Crystal  Symmetry  System  Functional  Calculated band gap [eV]  measured
Mn4Rh4Co3IrSi4  P-43m  -  PBEsol+DMFT  0.00  -
In3Al2AsSb4  I-4m2  (100) surface, 6.7 Å film  DFT-r2SCAN  0.18  -
orthorhombic AuGaTe2  Ibam  two-dimensional structure, 2 monolayers  HSE06+D3(BJ)  1.28  -
CsSrBiBr6  P312  (11-20) surface, 7.6 Å film  HISS  4.64  -
hexagonal TiRh3  P63/mmc  (10-11) facet, t_film = 9.5 Å  DFT-HSE06  0.00  bulk TiRh3 (Pm-3m): band gap = 0 eV (a metal, no gap)
monoclinic ordered Hf0.5Ti0.5Ni  P21/m  (1 0 0) facet, t_film = 14.2 Å  DFT-HSE06  0.00  -
fergusonite lutetium niobate  C2/c  (0 1 0) facet, t_film = 10.8 Å  DFT-HSE06  5.07  -
monoclinic NbSn2S4Se2  C2/m  two-dimensional structure, 3 monolayers  rVV10  0.00  -
trigonal K2MgCoH6  P-3m1  (11-20) facet, t_film = 5.7 Å  DFT-r2SCAN  0.00  -
monoclinic HfZrCoSi2  C2/m  (0 1 0) facet, t_film = 5.8 Å  BEEF-vdW  0.00  -
Sc5HfZn6  -  (010)-oriented slab, ~14 Å thick ({110} of the parent cubic lattice), outermost Sc replaced by Lu  HSEsol  0.00  -
hexagonal MoNi5  P-62m  (10-10) facet, t_film = 11.3 Å  DFT-HSE06  0.00  -
triclinic Zr2TiSnS2Se6  P1  -  rVV10  0.00  -
La3Pt4Ge2  C2/m  (110) surface, 8.0 Å film  BEEF-vdW  0.00  -
orthorhombic LaNbO4 (lanthanum niobate)  Cmc21  (1 1 0) facet, t_film = 7.6 Å  DFT-PBEsol  3.62  bulk LaNbO4 (monoclinic fergusonite, C2/c): band gap = 4.35 eV (powder, UV-vis diffuse reflectance)
monoclinic RbTlS  C2/m  -  GW (G₀W₀@r2SCAN)  2.39  -
tetragonal Rb2PdI6 (rubidium hexaiodopalladate)  I4/m  (1 0 1) facet, t_film = 6.3 Å  DFT-r2SCAN  0.61  -
tetragonal TaCu2Al  P4/mmm  (1 1 0) facet, t_film = 10.1 Å  DFT-HSE06  0.00  -
PdNi2Sn4  C2/m  (001) surface, 10.1 Å film  r2SCAN+rVV10  0.00  -
monoclinic TiGeO4  C2/m  (1 0 0) facet, t_film = 14.0 Å  DFT-HSE06  3.65  -
tetragonal CsNaHgTe2  I-4m2  (1 0 0) facet, t_film = 4.8 Å  HISS+SOC  1.96  -
BaAu2Sn  R-3m  (10-10) surface, 8.2 Å film  DFT-HSE06  0.00  -
rhombohedral BaTl2W2O8  R-3m  -  DFT-HSE06  5.15  -
monoclinic MnCoPt2Ni2  P2/m  -  DFT-PBEsol  0.00  -
BaAu2SnSe2S2  C2  -  mBJ  1.50  -
monoclinic ordered Hf2.75Ti0.25N4  Pm  -  DFT-HSE06  1.90  -
tetragonal MgSc2Au2  P4/mbm  -  MS-B86bl  0.00  -
orthorhombic ordered MnAl2.5Ga0.5  Pnnm  -  DFT-PBEsol  0.00  -
monoclinic Ga4Al3In3P4Sb6  Cm  -  DFT-HSE06  0.61  -
tetragonal Ti2NbRu3  P4/mmm  (1 0 1) facet, t_film = 8.7 Å  DFT-r2SCAN  0.00  -
tetragonal RuPt4Pd  P4/mmm  (1 1 0) facet, t_film = 5.8 Å  DFT-HSE06  0.00  -
monoclinic Pb4O2SBr2  C2/m  (0 1 0) facet, t_film = 8.1 Å  HISS  3.16  -